First-principles data

CsNaMg2As2 [P4mm]
functional: MN15
calculated Eg: 2.3 eV

orthorhombic Ta7W [Cmmm, no. 65]
functional: r2SCAN
lowest q = 0 optical phonon frequency ν_opt (minus sign if imaginary): 98.06 1/cm

BaPd2Zn [R-3m]
functional: BEEF-vdW
mean density of states in a window of roughly ±0.2 eV centred on EF: 0.400 states/eV per atom
mean Fermi velocity ⟨vF⟩: 6.205 10⁵ m/s

rhombohedral MoNi4 [R-3m, no. 166]
functional: HSE06
remark: doubtful: the cell isn't fully relaxed
cell volume per atom: 12 Å3/atom
measured: MoNi4 (I4/m): volume = 11.66 Å³/atom (diffraction)

monoclinic ordered Cd0.25Zn0.75Se0.5Te0.5 [Cm, no. 8]
functional: PBEsol
hole effective mass (harmonic mean over directions): 0.219 m0
Hill-averaged shear modulus GH: 21.69 GPa
E_Hill: 57.28 GPa
ν (Hill average): 0.321
longitudinal sound velocity vl (polycrystalline): 3.813 km s⁻¹

tetragonal LiMg2AlSe4 [I-4, no. 82]
functional: r2SCAN
remark: without LO-TO splitting
highest-frequency Γ mode without LO–TO splitting: 383 1/cm

YZnSi [I41md]
functional: r2SCAN
heat of formation: -0.7 eV atom⁻¹

Cu2MoBr6 [R-3], -2.4% biaxial strain in the (0001) plane
functional: PBEsol+SOC
calculated Eg: 0.0 eV

cubic VFeSb, at 2.5 GPa
functional: HSE06
cell volume per atom: 15 Å3/atom

tetragonal Mn2OSe [I-42d, no. 122]
functional: r2SCAN
remark: not the ground state
lowest q = 0 optical phonon frequency ν_opt (minus sign if imaginary): 73.54 1/cm

tetragonal ErSeF [P4/nmm, no. 129], on the lattice of ErSF
functional: PBEsol
calculated Eg: 0.0 eV

HfSn2PtS8 [C2/m]
functional: PBEsol
remark: doubtful
average electronic part of the relative permittivity: 9.174
direction-averaged n(0): 3.029

tetragonal ordered MgS0.2Se0.8 [I4/mmm, no. 139], +1.5% biaxial strain in the (001) plane, other dimensions held
functional: BEEF-vdW
calculated direct gap Eg,dir: 2.064 eV

La2ZrTaGe2 [Immm]
functional: optB88-vdW
calculated Eg: 0.0 eV

Ba2Au2CoO2Se2 [I4/mmm], on the lattice of Ba2Ag2CoO2Se2
functional: HSE06
magnetic moment per atom: 0.3 Bohr magnetons per atom

hexagonal TiMoSe2Te2 [P-6m2, no. 187]
functional: r2SCAN+rVV10
cell volume per atom: 24 Å3/atom

Zr4RuCu [Cmmm]
functional: MACE-MPA-0 (machine-learned potential)
heat of formation: -0.3 eV atom⁻¹

Sr2MnO4 [I4/mmm], +2.4% biaxial strain in the (100) plane
functional: r2SCAN
remark: not the ground state
cell volume per atom: 13 Å3/atom
measured: unstrained Sr2MnO4 (I4/mmm): volume = 12.80 Å³/atom (diffraction)

trigonal CsZnScF6 [P312, no. 149]
functional: r2SCAN+SOC
cell volume per atom: 19 Å3/atom

tetragonal Ag2HgSiS4 [I-42m, no. 121]
functional: PBEsol
me*: 0.13 m0

LaGe2TaO8 [I-4]
functional: B3LYP
calculated direct gap Eg,dir: 5.406 eV

tetragonal AgNi7 [P4/mmm, no. 123]
functional: PBEsol
c13: 170.7 GPa
c33: 258.8 GPa
c44: 117.0 GPa
largest local spin magnetic moment μ_spin: 0.663 μB
ν (Hill average): 0.315
longitudinal sound velocity vl (polycrystalline): 5.780 km s⁻¹

Rb2I2BrCl [Cm]
functional: HSE06
calculated Eg: 3.0 eV

trigonal Ge3Si2C [P3m1, no. 156]
functional: r2SCAN
mean density of states in a window of roughly ±0.2 eV centred on EF: 0.061 states/eV per atom